{"formula": "Nb2CAs MAX phase", "sg": "P63/mmc", "xc": "B3LYP", "elastic stiffness constant C33 [GPa]": 377, "elastic stiffness constant C44 [GPa]": 162, "elastic stiffness constant C66 [GPa]": 120}
{"formula": "cobalt fluoride (CoF2)", "sg": "P42/mnm", "xc": "vdW-DF2", "elastic stiffness constant C33 [GPa]": 177, "elastic stiffness constant C44 [GPa]": 32.3, "elastic stiffness constant C66 [GPa]": 76.1}
{"formula": "gillespite I (FeBaSi4O10)", "xc": "PBE+U", "elastic stiffness constant C33 [GPa]": 89.4, "elastic stiffness constant C44 [GPa]": 16.1, "elastic stiffness constant C66 [GPa]": 41.8}
{"formula": "CdSiP2 chalcopyrite", "xc": "optB86b-vdW", "elastic stiffness constant C33 [GPa]": 103, "elastic stiffness constant C44 [GPa]": 52.8, "elastic stiffness constant C66 [GPa]": 49.9}
{"formula": "manganese boride (MnB4)", "sg": "P21/c", "xc": "B3LYP", "elastic stiffness constant C33 [GPa]": 532, "elastic stiffness constant C44 [GPa]": 244, "elastic stiffness constant C66 [GPa]": 240}
{"formula": "α-Fe2O3", "sg": "R-3c", "xc": "HSE06+D3", "elastic stiffness constant C33 [GPa]": 334, "elastic stiffness constant C44 [GPa]": 92.7, "elastic stiffness constant C66 [GPa]": 99.0, "expt.": "C33 = 299.2 GPa (single crystal, 298 K, ultrasonic), C44 = 85 GPa (hematite, single crystal), C66 = 93.5 GPa (hematite, single crystal)"}
{"formula": "rhombohedral B4C", "xc": "BEEF-vdW", "elastic stiffness constant C33 [GPa]": 525, "elastic stiffness constant C44 [GPa]": 147, "elastic stiffness constant C66 [GPa]": 196}
{"formula": "B1 BaSe", "xc": "RPBE", "elastic stiffness constant C33 [GPa]": 67.9, "elastic stiffness constant C44 [GPa]": 15.8, "elastic stiffness constant C66 [GPa]": 15.8}